Simulation summary

AlAg (C2/m) ((100)-plane biaxial strain: -0.5%) was studied in optB88-vdW, where its electronic density of states near the Fermi level (within about 0.2 eV) equals 0.366 states/eV per atom and its mean Fermi velocity ⟨v_F⟩ equals 9.560 10⁵ m/s.

Within DFT-PBE, ZnSnP2 (P-4m2) is found to have a lattice parameter a of 4.043 Å, a lattice parameter c of 5.679 Å, a mass density of 4.401 g/cm³ and a mean nearest-neighbor separation of 2.434 Å. As measured, ZnSnP2 (chalcopyrite, I-42d) has a density of 4.53 g/cm³ (from lattice constants).

Within HSE06@PBE, SrGaGeH (P3m1) ((101̄0)-plane biaxial strain: +2%) is found to have a calculated lowest direct band-gap energy E_dir of 0.696 eV.

SnGeSb₄Se₈ (C2/m) was studied in rVV10, where its cell volume per atom equals 28 Å³/atom.

Within WC, antifluorite Mg2Sn (Fm-3m) is found to have a cell volume per atom of 26 Å³/atom. In the lab, it shows a volume of 25.80 Å³/atom (diffraction).

Within DFT-PBE, PtNi₃Si₄ (Pm) ((010)-plane biaxial strain: +2.4%) is found to have a d_max from Ni to its first coordination shell of 2.822 Å and an out-of-plane strain normal to (010) of -3.016 %.

RuCo₃GeSi₃ (R3) ((0001)-plane biaxial strain: +0.75%) was studied in DFT-PBEsol, where its lattice parameter a equals 6.401 Å, its lattice parameter c equals 7.884 Å, its mass density equals 7.742 g/cm³, its mean nearest-neighbor separation equals 2.330 Å, its shortest bond length from Si to its first coordination sphere equals 2.317 Å and its d_max from Si to its first coordination shell equals 2.888 Å.

Within DFT-PBEsol, GeSi₃C (Cm) is found to have a cell volume per atom of 16 Å³/atom.

Within DFT-PBE, wurtzite cadmium(II) telluride is found to have a mass density of 5.493 g/cm³, a mean nearest-neighbor separation of 2.866 Å, a lattice parameter a of 4.676 Å, a lattice parameter c of 7.665 Å and a shortest distance between cadmium and a neighbouring atom of 2.866 Å. As measured, it has a density of 5.9 g/cm³ (wurtzite, 300 K) and a = 4.57, c = 7.47 Å (wurtzite, 298 K).

ordered Si₀.₅Ge₂.₅P₄ (Pm) was studied in DFT-PBE, where its mass density equals 3.256 g/cm³, its mean nearest-neighbor separation equals 2.328 Å, its lattice parameter a equals 9.883 Å, its unit cell dimension b equals 3.800 Å, its lattice parameter c equals 9.948 Å and its β angle of the conventional unit cell equals 119.3 degrees.

Within DFT-PBEsol, rhombohedral AlLaO3 (R-3c) is found to have a CBM effective mass of 0.79 m_0.

PdNiSi₂ (Pmn2₁) ((010)-plane biaxial strain: +1%) was studied in DFT (LDA), where its d_max from Pd to its first coordination shell equals 2.798 Å and its out-of-plane strain normal to (010) equals -0.849 %.

MnCoPtNi₉ (P4mm) was studied in DFT-PBE, where its electronic density of states near the Fermi level (within about 0.4 eV) equals 1.260 states/eV per atom, its spin polarization around the Fermi energy equals -47.37 % and its largest on-site spin moment equals 3.155 μB.

OsRu₃As₈ (C2/m) was studied in DFT-PBEsol (remark: without LO-TO splitting), where its top zone-centre optical mode equals 310 cm-1.

Within PBEsol0, Bi₂FeAlO₆ (R3) ((0001) plane strained biaxially by +3%, remaining dimensions unchanged) (remark: not the ground state) is found to have a largest on-site spin moment of 4.192 μB.

Within MACE-MPA-0 (machine-learned potential), PbClI (F4̄3m) is found to have a ΔH_f of -1.0 eV atom⁻¹.